{"formula": "CaF2", "case": "(010) film, about 8 Å thick, with Cl for the outermost F", "xc": "PBE0@PBE", "computed energy band gap [eV]": 5.86}
{"formula": "Bi3SbTe6", "sg": "Cm", "xc": "LDA", "remark": "doubtful: the gap is so narrow that the bands may be crossed or inverted", "computed energy band gap [eV]": 0.08}
{"formula": "Y4O3S3", "sg": "Pm", "xc": "RPBE", "computed energy band gap [eV]": 2.30}
{"formula": "scheelite-type ZrGeO4", "xc": "HSE06@PBE", "computed energy band gap [eV]": 5.98}
{"formula": "ErTaO4 (100)", "sg": "I-4m2", "case": "film 4.0 angstroms in thickness", "xc": "PBEsol", "computed energy band gap [eV]": 0.60}
{"formula": "B20 RhGe", "sg": "P213", "case": "(001) surface, 4.9 Å film", "xc": "PBEsol", "computed energy band gap [eV]": 0.00, "observed": "bulk RhGe (P213): band gap 0 eV (a metal, no gap)"}
{"formula": "CdZnSSe", "sg": "R3m", "xc": "HSE06", "computed energy band gap [eV]": 2.29, "observed": "Cd0.5Zn0.5S0.5Se0.5 (wurtzite, P63mc): band gap 2.45 eV (film, 300 K, optical transmission)"}
{"formula": "GaAl4As5 (100)", "sg": "Imm2", "case": "film 8.0 angstroms in thickness", "xc": "PBEsol", "computed energy band gap [eV]": 1.08}
{"formula": "GaAlN2", "sg": "R-3m", "xc": "HSE06", "computed energy band gap [eV]": 3.50}
{"formula": "ZrCl", "sg": "R-3m", "xc": "optB88-vdW", "computed energy band gap [eV]": 0.00}
{"formula": "rutile HfO2 (100)", "case": "film 4.9 angstroms in thickness", "xc": "HSE06@PBE", "computed energy band gap [eV]": 5.90, "observed": "bulk HfO2 (phase not stated): band gap 5.8 eV (approximate value)"}
{"formula": "TaVC2", "sg": "Pmm2", "xc": "PBEsol", "computed energy band gap [eV]": 0.00}
{"formula": "HfWN2O2", "sg": "Pc", "xc": "HSE06@PBE", "computed energy band gap [eV]": 1.98}
{"formula": "AgAl", "sg": "P-3m1", "xc": "r²SCAN", "computed energy band gap [eV]": 0.00}
{"formula": "GaAl2P3 (010)", "sg": "Cc", "case": "film 11.7 angstroms in thickness", "xc": "HSE06@PBE", "computed energy band gap [eV]": 1.92}
{"formula": "MnP-type PtSi (010)", "case": "film 5.4 angstroms in thickness", "xc": "optB88-vdW", "computed energy band gap [eV]": 0.00, "observed": "bulk PtSi (B31, Pnma): band gap 0 eV (a metal, no gap)"}